At the Stillinger-Weber (force field) level, hexagonal CdTe (P6₃mc, #186) (remark: without LO-TO splitting) shows a maximum zone-center phonon frequency (no LO-TO splitting) of 204 cm^-1. As measured, CdTe (F-43m) has a highest zone-centre phonon of 141 cm⁻¹ (Raman scattering).

At the r2SCAN meta-GGA level, hexagonal Na₃Sb shows a hole effective mass (harmonic mean over directions) of 0.352 m₀.

According to r2SCAN meta-GGA, C1 Ge3 Sn1 Ti3 (Cm, #8) has an average first-shell bond length around the Ti site of 2.080 angstrom.

At the PET-OMat-S (machine-learned potential) level, Hf1 Mo1 N2 (P6̄m2, #187) shows a V/N of 10.7 Å^3/atom.

According to r2SCAN meta-GGA, Pt1 Si1 (F4̄3m, #216) (remark: doubtful: it includes the strain energy of another functional's geometry) has a relative energy vs. the Pnma polymorph of 261.4 meV per atom.

At the MS2 level, Ge2 O8 Si1 Sn1 (C2/m, #12) (+1% (001) biaxial strain, out-of-plane dimension fixed) shows a CBM effective mass of 0.24 m₀.

At the MACE-MPA-0 (machine-learned potential) level, ordered InCl₀.₅Br₀.₅ (P4/mmm, #123) shows an E_f of -0.81 eV atom⁻¹.

At the DFT (PBE) level, In4PAs2Sb (Cm) (remark: doubtful: it includes the strain energy of another functional's geometry) shows an E_f of -0.17 eV atom⁻¹.

At the r2SCAN meta-GGA level, Al3 Bi1 La2 O9 (P3̄m1, #164) shows a ρ of 7.309 g/cm³, a nearest-neighbor distance averaged over all atoms of 2.042 angstrom, an a of 5.342 angstrom, a lattice parameter c of 6.542 angstrom and a mean distance d_avg of the 12 nearest atoms from the Bi site of 2.670 angstrom.

According to DFT (PBE), ordered Hg₀.₅Zn₀.₅Se (P3m1, #156) (biaxially strained by -0.8% in the (101̄0) plane) has a V/N of 26.8 Å^3/atom.

According to LAK, β-Ge₃N₄ (P6₃/m, #176) has a CBM effective mass of 0.26 m₀.

According to BLYP, Pt2GeSi (P21) (on the lattice of Co2GeSi) has a density of states N(E) averaged over approximately EF ± 0.2 eV of 0.254 states/eV per atom.

At the DFT (PBE) level, Ge1 O8 Si1 Sn2 (Pmmm, #47) (+1.6% [100] uniaxial strain, lateral dimensions fixed) shows a nearest-neighbor distance averaged over all atoms of 1.946 angstrom, a shortest Si nearest-neighbour distance of 1.915 angstrom and a longest center-to-vertex distance in the Si coordination polyhedron of 1.959 angstrom.

At the DFT (PBE) level, Al3 Ni1 W1 (I4mm, #107) (5 GPa) shows a density of states N(E) averaged over approximately EF ± 0.2 eV of 0.622 states/eV per atom.

According to PET-MAD-S 1.6+D3(BJ) (machine-learned potential), Ge1 Hg1 Se2 (Pmn2₁, #31) (biaxially strained by +2.4% in the (001) plane) (remark: doubtful: it relaxed to a cell whose proportions differ from the given one's by over 8%) has an energy difference ΔE with respect to the unstrained lattice of 4.703 meV per atom and a mean in-plane normal stress in the tension-positive convention of 1.204 GPa.

At the r2SCAN+rVV10 level, Co2 Rh1 Ru1 (Cmmm, #65) (biaxially strained by +1.6% in the (001) plane) (remark: doubtful) shows a V/N of 12.9 Å^3/atom.